{"formula": "nickel tin bismuth antimonide (Ni3Sn2BiSb)", "sg": "Pm, No. 6", "case": "(2,2) superlattice", "xc": "PET-OMat-S (machine-learned potential)", "G_Hill [GPa]": 36.81, "E_VRH [GPa]": 97.24, "isotropic Poisson ratio (VRH)": 0.321, "polycrystalline longitudinal elastic wave velocity vl [km s⁻¹]": 3.887, "transverse acoustic velocity vT in polycrystalline form [km s⁻¹]": 1.996, "Debye temperature from elastic wave velocities [K]": 249.0}
{"formula": "wurtzite gallium monoarsenide", "xc": "DFT (PBEsol)", "volume [Å3/atom]": 23.0, "expt.": "GaAs (F-43m): volume 22.59 Å³/atom (diffraction)"}
{"formula": "zirconium(III) nitride", "sg": "P6_3/mmc, No. 194", "xc": "LAK", "mean density of states in a window of roughly ±0.4 eV centred on EF [states/eV per atom]": 0.287}
{"formula": "La6LuSc intermetallic", "sg": "Pmm2, No. 25", "case": "(2,2) superlattice", "xc": "DFT (PBEsol)", "formation energy from the elements [eV/atom]": 0.06}
{"formula": "PtPdGe2", "sg": "Pmn21", "xc": "DFT (PBE)", "mean density of states in a window of roughly ±0.4 eV centred on EF [states/eV per atom]": 0.294}
{"formula": "NbW2CrAsP", "sg": "P4mm", "case": "1 + 1 superlattice", "xc": "PET-OMat-S (machine-learned potential)", "G_Hill [GPa]": 111.8, "E_VRH [GPa]": 279.7, "stiffness matrix element C11 [GPa]": 343.3, "stiffness matrix element C12 [GPa]": 146.5, "stiffness matrix element C13 [GPa]": 96.05, "stiffness matrix element C33 [GPa]": 327.0}
{"formula": "BaFCl", "sg": "P4/nmm, No. 129", "xc": "revPBE", "hole effective mass mh* harmonically averaged over directions [m_0]": 1.956}
{"formula": "Co2NiCu intermetallic", "sg": "P2/m, No. 10", "xc": "DFT-LDA", "total magnetic moment per atom [μ_B/atom]": 0.90}
{"formula": "In4P2SbAs", "sg": "P-4m2, No. 115", "case": "(1,1) superlattice", "xc": "DFT (PBEsol)", "volume [Å3/atom]": 28.3}
{"formula": "gallium aluminum indium oxide (Ga2AlInO6)", "sg": "Cm, No. 8", "case": "(1,1) superlattice", "xc": "SevenNet-l3i5 (machine-learned potential)", "volume [Å3/atom]": 11.6}
{"formula": "FeBr2", "case": "sheet, two layers, parallel, Br over Fe", "xc": "DFT-LDA", "mean density of states in a window of roughly ±0.2 eV centred on EF [states/eV per atom]": 1.082, "electron spin polarization in an energy window around EF [%]": -100, "maximum local spin moment [μB]": 3.441}
{"formula": "barium strontium manganese oxide (BaSrMn2O6)", "sg": "P-6m2, No. 187", "case": "(1,1) superlattice", "xc": "r2SCAN meta-GGA", "crystal density [g/cm³]": 5.442, "average nearest-neighbor distance ⟨dNN⟩ [Å]": 2.081, "lattice parameter a [Å]": 5.589, "lattice constant c [Å]": 4.860, "average distance from Ba to its 12 nearest neighbors [Å]": 2.901, "average distance from Sr to its 12 nearest neighbors [Å]": 2.900}